Simulation summary

formula & space group & system & functional & remark & highest phonon wavenumber at q = 0 (without LO–TO splitting) [cm⁻¹] & lab value \\
\hline
IrCu$_{2}$Al$_{3}$ & P$\bar{3}$m1 & - & PBEsol & without LO-TO splitting & 332 & - \\
BaHfF$_{6}$ & R$\bar{3}$m & - & r²SCAN+D3(BJ)-ATM & without LO-TO splitting & 611 & - \\
Ca$_{2}$CdNi$_{2}$ & Immm & - & LDA & without LO-TO splitting & 230 & - \\
SrLa$_{2}$Hg$_{3}$ & P4/mmm & +1.5% shear deformation between [100] and [001] & PBEsol & without LO-TO splitting & 108 & - \\
ordered Ga$_{0.4}$Sc$_{0.4}$Al$_{0.2}$N & R3m & at a pressure of 3 GPa & PBEsol & without LO-TO splitting & 721 & - \\
Sr$_{2}$NiCuSb$_{2}$ & P$\bar{6}$m2 & (0001) in-plane biaxial strain of -2.4% & HSE06 & without LO-TO splitting & 233 & - \\
BaZnTe2O7 & Ama2 & - & r2SCAN & without LO-TO splitting & 787 & - \\
monoclinic wolframite-type CuWO$_{4}$ & - & (010) in-plane biaxial strain of +3% & PBEsol & not the ground state; without LO-TO splitting & 878 & unstrained CuWO4 (P-1): highest zone-centre phonon = 905.9 cm⁻¹ (single crystal, Raman scattering) \\
CuAlSnS$_{4}$ & I$\bar{4}$ & lattice fixed to that of CuAlSnSe$_{4}$ & PBEsol & without LO-TO splitting & 374 & - \\
InGa2BP4 & Pm & on the lattice of InGa2BAs4 & PBEsol & without LO-TO splitting & 545 & - \\
Ag$_{2}$HfP$_{2}$ & P$\bar{3}$m1 & - & HSE06 & without LO-TO splitting & 301 & - \\
YCuSTe & R$\bar{3}$m & - & r2SCAN & without LO-TO splitting & 299 & - \\
CrMo2Co6Zn3 & Cmmm & - & PBEsol & without LO-TO splitting & 298 & - \\
famatinite In$_{0.25}$Ga$_{0.75}$As & - & - & CHGNet 0.3.0 (machine-learned potential) & without LO-TO splitting & 150 & - \\
Sr$_{2}$Mn$_{2}$OTe$_{2}$F$_{2}$ & I4/mmm & lattice fixed to that of Sr$_{2}$Mn$_{2}$OSe$_{2}$F$_{2}$ & HSE06 & without LO-TO splitting & 426 & - \\
Sr$_{2}$CN$_{2}$F$_{2}$ & P$\bar{3}$m1 & +0.5% uniaxial strain parallel to [1$\bar{1}$00] & HSE06 & without LO-TO splitting & 2151 & - \\
Cu2CdTiS2Se2 & Fmm2, no. 42 & in the unit cell of Cu2ZnTiS2Se2 & HSE06 & without LO-TO splitting & 428 & - \\
MgYAu$_{2}$Cd$_{2}$ & P$\bar{3}$m1 & (0001) in-plane biaxial strain of +1% & PBEsol & without LO-TO splitting & 243 & - \\
AuLi$_{4}$ & I4/mmm & - & PBEsol & without LO-TO splitting & 415 & - \\
TaIrGe & P$\bar{6}$2m & - & PET-OMat-S (machine-learned potential) & without LO-TO splitting & 274 & - \\
ZrPtGe & F-43m & - & PBEsol & without LO-TO splitting & 213 & - \\
ordered Na$_{2}$InP$_{0.5}$Sb$_{0.5}$ & Amm2 & - & PET-OMat-S (machine-learned potential) & without LO-TO splitting & 208 & - \\
ordered Cs$_{0.5}$Rb$_{0.5}$PbI$_{3}$ & Pmn2$_{1}$ & - & PBEsol & without LO-TO splitting & 117 & - \\
ScInAlN$_{3}$ & P3m1 & - & PET-MAD-S 1.6 (machine-learned potential) & without LO-TO splitting & 714 & - \\
ordered Ba$_{0.5}$Sr$_{0.5}$PtGe$_{3}$ & Amm2 & -0.5% uniaxial strain parallel to [001] & PBEsol & without LO-TO splitting & 239 & - \\
WCu$_{2}$In & P4/mmm & - & PBEsol & without LO-TO splitting & 210 & - \\
2H delafossite CuAlO$_{2}$ & - & (10$\bar{1}$0) in-plane biaxial strain of -0.8% & rigid-ion Morse (force field) & without LO-TO splitting & 1016 & unstrained CuAlO2 (delafossite, R-3m): highest zone-centre phonon = 767 cm⁻¹ (powder, Raman spectroscopy) \\
LaYV$_{2}$O$_{8}$ & I$\bar{4}$m2 & at a pressure of 3 GPa & PBEsol & without LO-TO splitting & 910 & - \\
NiSi2 & P4/mmm & - & PET-OMat-S (machine-learned potential) & without LO-TO splitting & 478 & - \\
GdCuOSe & P4/nmm & +1.5% uniaxial strain parallel to [100] & MACE-MPA-0 (machine-learned potential) & without LO-TO splitting & 467 & - \\
KTlS & P2$_{1}$/m & - & PBEsol & without LO-TO splitting & 207 & - \\
ordered In$_{0.25}$Al$_{0.75}$As$_{0.5}$P$_{0.5}$ & P3m1 & - & r2SCAN & without LO-TO splitting & 450 & - \\